First-principles data

- CuAl2-type AgIn2, (110) plane strained biaxially by -4.5%: TM (remark: doubtful) energy relative to the unstrained structure 23.68 meV/atom
- Be2Zn3S2Se3 in R3m: DFT (r2SCAN) density ρ 4.432 g/cm3, average distance from each atom to its closest neighbor 2.261 Å, lattice constant a 3.788 Å, cell length c 46.61 Å, Be-site bond length averaged over the 4 nearest neighbours 2.251 Å
- CaAuCu4 in F-43m: hybrid DFT (HSE06) density of states N(E) averaged over approximately E_F ± 0.2 eV 0.376 states/eV per atom
- Al5P4As in Imm2: optB88-vdW calculated band gap 1.52 eV
- InGaB2As3Sb in Cm: r2SCAN+SOC density of states N(E) averaged over approximately E_F ± 0.2 eV 0.035 states/eV per atom
- WRuIr2 in Ama2: DFT-PBEsol B_0 376 GPa
- Mg5PdAl in P4/mmm: DFT-PBEsol ΔH_f -0.21 eV per atom
- cristobalite-like GeSe2 in I-42d: PET-OMat-S (machine-learned potential) mean atomic volume 30.0 Å3/atom
- V6Mn4CoPd in I4/mmm: DFT (r2SCAN) (remark: doubtful: the reference from which the result counts may be unsound) energy relative to the composition-weighted average of V3Mn2Co and V3Mn2Pd in their P4/mmm forms -24.73 meV/atom
- CdSb2PbO6 in R3: DFT-PBEsol calculated band gap 1.38 eV
- Ta3VC2Si2 in Pm: DFT-PBEsol (remark: without LO-TO splitting) maximum zone-center phonon frequency (no LO-TO splitting) 713 cm⁻¹
- NbVW in P3m1: hybrid DFT (HSE06) (remark: doubtful: it includes the strain energy of another functional's geometry) ΔH_f 0.01 eV per atom
- Mg3ZnCd in Imm2, at 1 GPa: DFT (r2SCAN) lowest zone-centre optic mode frequency (negative when imaginary) 38.92 cm⁻¹
- Zr4AgAu3Zn4 in Imm2: DFT-PBEsol ΔH_f -0.44 eV per atom
- NbPt2S3Se3 in P3m1: r2SCAN+D3(BJ) mean atomic volume 20.4 Å3/atom
- Pb2STe in R-3m: DFT-PBEsol (remark: without LO-TO splitting) maximum zone-center phonon frequency (no LO-TO splitting) 166 cm⁻¹
- HfTiMoCu in Imm2: hybrid DFT (HSE06) calculated band gap 0.00 eV
- CuCoP in F-43m: rev-vdW-DF2 density of states N(E) averaged over approximately E_F ± 0.2 eV 0.820 states/eV per atom, average v_F 4.436 10⁵ m/s
- CsAg2ScP2O8 in P-3m1: vdW-DF3-opt1 calculated band gap 2.26 eV
- TaCuZn2 in P4mm: PET-OMat-S (machine-learned potential) lowest zone-centre optic mode frequency (negative when imaginary) 102.8 cm⁻¹
- Ta2TiMoSi4 in Pmm2: PET-OMAD-S (machine-learned potential) mean atomic volume 15.0 Å3/atom
- TaIr in Cmmm: MACE-MPA-0 (machine-learned potential) mean atomic volume 16.3 Å3/atom; vs expt.: TaIr (Pmma): volume 15.47 Å³/atom (diffraction)
- CaZnTa2N2O4 in I-42m: mBEEF (remark: doubtful: the cell and its end members may not have kept one structure) energy relative to the composition-weighted average of CaTaNO2 and ZnTaNO2 in their I4/mcm forms -2.751 meV/atom
- Sc2GeN in P63/mmc: MS-PBEl ΔH_f -1.30 eV per atom
- BaVF6 in R-3m: DFT (r2SCAN) ΔH_f -3.63 eV per atom
- TiMoNi2Zn2 in P-3m1: SevenNet-0 (machine-learned potential) ΔH_f -0.23 eV per atom
- Ni2CuIn in P4/mmm: DFT-PBEsol density of states N(E) averaged over approximately E_F ± 0.2 eV 0.337 states/eV per atom, average v_F 4.445 10⁵ m/s, G_H 70.83 GPa, Young's modulus E in the Hill approximation 185.8 GPa, elastic stiffness constant C11 232.4 GPa, elastic stiffness constant C12 116.3 GPa
- ScAlN2 in Pmmn, uniaxial [100] strain of +3%, laterally clamped: SevenNet-l3i5 (machine-learned potential) energy relative to the unstrained structure 11.30 meV/atom, σ (uniaxial, tension positive) 11.65 GPa
- Mn3Si in Pm-3n: DFT-PBEsol B_0 271 GPa
- CaLaSe2 in P4/mmm: DFT-PBEsol θ_D^el 289.0 K
- GeSi2 in P-3m1, +3% (0001) biaxial strain, out-of-plane dimension fixed: DFT (r2SCAN) average distance from each atom to its closest neighbor 2.405 Å, shortest center-to-vertex distance in the Ge coordination polyhedron 2.427 Å, largest Ge–ligand distance in the first coordination shell 2.448 Å
- Zr2InN in R-3m: DFT-PBEsol mean atomic volume 17.1 Å3/atom